crystal & symmetry & system & theory & remark & result & experiment \\
\hline
monoclinic HgCu$_{2}$GeSeS$_{3}$ & Cm & - & DFT (r2SCAN) & - & computed VBM–CBM gap 0.21 eV & - \\
MgCdSb4 & C2221 & - & r2SCAN+rVV10 & - & κ$_{L}$ along a at 300 K (BTE, r2SCAN) 1.03 W/(m·K); BTE-calculated b-direction phonon thermal conductivity κ$_{ph}$ at 300 K in r2SCAN 1.16 W/(m·K); c-axis lattice thermal conductivity at 300 K from the Boltzmann transport equation with r2SCAN 1.25 W/(m·K); cutoff MFP giving half of the total lattice thermal conductivity at 300 K by the BTE with the r2SCAN meta-GGA 57.9 nm; lattice contribution to the thermal conductivity at 300 K (directional average, single isotope per element, r2SCAN + BTE) 1.15 W/(m·K); four-phonon scattering rate of heat-carrying phonons normalized to their total rate at 300 K (Boltzmann equation, r2SCAN functional) 14.2 % & - \\
orthorhombic Nb$_{2}$Ta$_{4}$Ba$_{5}$CsO$_{18}$ & Pmmm & - & r2SCAN, from the optical spectrum & - & free-carrier plasma energy 3.95 eV & - \\
TiMo4N3 & P21/m & - & DFT (r2SCAN) & - & formation energy from the elements -0.71 eV atom⁻¹ & - \\
tetragonal Sn$_{2}$CdCu$_{5}$Te$_{4}$Se$_{4}$ & P$\bar{4}$2m & (112) slab & DFT (r2SCAN) & - & surface energy γ 0.38 J m⁻² & - \\
orthorhombic Zn$_{2}$MgO$_{3}$ & Cmc2$_{1}$ & - & DFT (r2SCAN) & - & average volume per atom 11.8 Å³ per atom & - \\
orthorhombic ZrAsSe & Immm & - & rev-vdW-DF2 & - & computed VBM–CBM gap 0.00 eV & - \\
hexagonal Ta$_{3}$YS$_{6}$ & P6$_{3}$22 & - & r2SCAN+rVV10 & - & average volume per atom 19.8 Å³ per atom & - \\
orthorhombic SnPbS$_{2}$ & Pmc2$_{1}$ & - & r2SCAN+rVV10 & - & ρ 6.42 g/cm^3; decomposition energy (negative if stable) -2 meV per atom; cohesive energy 3.78 eV atom⁻¹ & SnPbS2 (teallite, Pnma): density 6.4 g/cm³ \\
monoclinic CuK$_{5}$O$_{4}$ & P2$_{1}$/c & - & r2SCAN+U & - & formation energy from the elements -1.19 eV atom⁻¹ & - \\
GdCuO2 & R-3m & - & hybrid DFT (HSE06) & - & net spin moment 0.00 Bohr magnetons per atom & - \\
orthorhombic Ti$_{2}$AuGdO$_{6}$ & Pmc2$_{1}$ & - & hybrid DFT (HSE06) & - & computed VBM–CBM gap 3.05 eV & - \\
Pd₄PrTe₂ & P4₂/mnm & - & DFT (r2SCAN) & 4f moments left out & net spin moment 0.00 Bohr magnetons per atom & - \\
Li2Ti3Pd2AuIn2Al & I-4m2 & (316) surface & DFT (r2SCAN) & may be polar & surface energy γ 1.64 J m⁻² & - \\
rhombohedral CdGe$_{3}$Te$_{4}$ & R3m & - & hybrid DFT (HSE06) & - & computed VBM–CBM gap 0.00 eV & - \\
triclinic SiP$_{4}$SeCl$_{2}$ & P$\bar{1}$ & - & r2SCAN+rVV10 & - & average volume per atom 24.7 Å³ per atom & - \\
Hf3TiNbN5 & Cm & - & DFT (PBEsol) & - & average volume per atom 10.9 Å³ per atom & - \\
cubic ZnS$_{2}$ & Pa$\bar{3}$ & - & DFT (r2SCAN) & - & formation energy from the elements -0.51 eV atom⁻¹ & - \\
zavaritskite (BiOF) & P4/nmm & - & r2SCAN+rVV10 & - & average volume per atom 14.3 Å³ per atom & volume 14.57 Å³/atom (diffraction) \\
monoclinic Mg$_{5}$CuO$_{6}$ & C2/m & - & Boltzmann equation in the hybrid HSE06 & without scattering by spins & lattice thermal conductivity anisotropy ratio κ$_{max}$/κ$_{min}$ at 300 K (BTE, HSE06) 1.21; lowest principal lattice thermal conductivity (LTC) at 300 K from an HSE06 phonon BTE calculation 12.13 W/(m·K); Tr(κ$_{ph}$)/3 at 300 K at the HSE06 level 13.8 W/(m·K) & - \\
rhombohedral Be$_{4}$ZnTe$_{5}$ & R3m & temperature: 300 & DFT (r2SCAN) & - & κ$_{L}$ along the highest-κ direction at 300 K (r2SCAN, BTE) 26.92 W/(m·K); lattice contribution to the thermal conductivity at 300 K (directional average, single isotope per element, r2SCAN + BTE) 27.61 W/(m·K); four-phonon scattering rate of heat-carrying phonons normalized to their total rate at 300 K (Boltzmann equation, r2SCAN functional) 11.2 %; cutoff MFP giving half of the total lattice thermal conductivity at 300 K by the BTE with the r2SCAN meta-GGA 83.1 nm; κ$_{L}$ along a at 300 K (BTE, r2SCAN) 26.92 W/(m·K); BTE-calculated b-direction phonon thermal conductivity κ$_{ph}$ at 300 K in r2SCAN 26.92 W/(m·K) & - \\
cubic Zn$_{4}$B$_{6}$O$_{12}$Se & I$\bar{4}$3m & (110) slab & DFT (r2SCAN) & - & surface energy γ 1.14 J m⁻² & - \\
rhombohedral PbGeTe$_{2}$ & R3m & (01$\bar{1}$5) slab & r2SCAN+rVV10 & - & surface energy γ 0.39 J m⁻² & - \\
cubic HfOS & P2$_{1}$3 & - & hybrid DFT (HSE06) & - & average volume per atom 15.2 Å³ per atom & - \\
tetragonal AlInP$_{2}$ & P$\bar{4}$m2 & temperature: 300 & Boltzmann equation in r2SCAN+rVV10 & - & average lattice thermal conductivity at 300 K (r2SCAN+rVV10) 37.6 W/(m·K); κ$_{lat}$ along the lowest-conductivity axis (T = 300 K, BTE, r²SCAN) 29.19 W/(m·K); r2SCAN Boltzmann-transport lattice thermal conductivity anisotropy (highest/lowest direction) at 300 K 1.43; average phonon linewidth-to-frequency ratio at 300 K from the Boltzmann transport equation with r2SCAN 0.60 %; fractional contribution of intermode tunnelling to κ$_{ph}$ at T = 300 K from the phonon Boltzmann equation in r2SCAN 0.00 % & - \\
rhombohedral TmBN$_{2}$ & R$\bar{3}$m & - & DFT (r2SCAN) & - & average volume per atom 13.4 Å³ per atom & - \\
CuHgZnGaTe4 & I-4 & temperature: 300 & derived from AMSET without the carriers' screening of phonons (r2SCAN's bands fitted to HSE06's, with spin-orbit coupling), and from the phonons' Boltzmann equation (r2SCAN) & - & figure of merit zT at 900 K and optimal hole doping, with κ$_{l}$ scaled from its 300 K value 1.37 & - \\
CdZnInOF₅ & #29 & - & G0W0 from r2SCAN & - & onset of fast impact ionization (II) by conduction electrons in one-shot GW 13.0 eV; computed E$_{g}$ (G0W0, as used in the ionization rates) 4.09 eV; fast impact ionisation onset E$_{onset}$ for holes (G₀W₀) 13.0 eV; hot-electron lifetime 15 eV above the conduction band edge (G0W0) 5.54 fs & - \\
monoclinic Zr$_{8}$C$_{2}$N$_{3}$ & C2/m & - & DFT (r2SCAN) & - & shear modulus 96 GPa; Young's modulus 245 GPa & - \\
orthorhombic Ga$_{3}$InN$_{4}$ & Pmn2$_{1}$ & - & an optimally tuned hybrid (PBE-based) & - & tuned short-range exact-exchange mixing parameter 19.6 %; spread of the WF selected for tuning 2.08 Å² & - \\
NaNbO2 & P63/mmc & - & GW (G0W0 from r2SCAN) & - & computed VBM–CBM gap 2.33 eV & - \\
orthorhombic AlGe$_{8}$Sb & Pmn2$_{1}$ & - & r2SCAN+rVV10 & - & average volume per atom 23.9 Å³ per atom & - \\